Computed values

Measurements on EuB6 (Pm-3m) find a net moment of 1 μB/atom.
Task: estimate the revPBE+D3 result for EuB6 (space group Pm-3m).
Answer: magnetic moment 0.97 μB per atom

In the lab, TiN (Fm-3m) shows a C44 of 163 GPa (cubic).
Q: What does B3LYP give for TiN?
A: The elastic modulus C33 is 577 GPa, the elastic modulus C44 is 181 GPa and the elastic modulus C66 is 181 GPa.

Experimentally, MgTiO3 (R-3) has a highest zone-centre phonon of 714 cm⁻¹ (powder, 293 K, Raman spectroscopy).
Q: What does r2SCANh give for ilmenite-type MgTiO3 (remark: without LO-TO splitting)?
A: The maximum zone-center phonon frequency (no LO-TO splitting) is 729 cm^-1.

In the lab, La2S3 (Pnma) shows a formation enthalpy of -1184 kJ/mol.
Task: estimate the vdW-DF2 result for alpha-La2S3.
Answer: E_f -2.41 eV/atom

Q: What does LAK give for Eu2O2(SO4) (space group C2/c)?
A: The a-axis length is 13.964 angstrom, the b-axis length is 4.211 angstrom, the lattice parameter c is 8.182 angstrom and the lattice angle β is 107.46 degrees.

Q: What does OFR2 give for pyrite-type RhSe2?
A: The magnetic moment is 0.00 μB per atom.

Q: What does optB88-vdW give for α-BaZn2As2 (space group Pnma)?
A: The theoretical direct band gap is 0.35 eV.

In experiments on Cs2Sb (Pnma), the volume is 46.27 Å³/atom (diffraction).
Q: What does MS2 give for Cs2Sb (space group Pnma)?
A: The average volume per atom is 49.3 Å3/atom.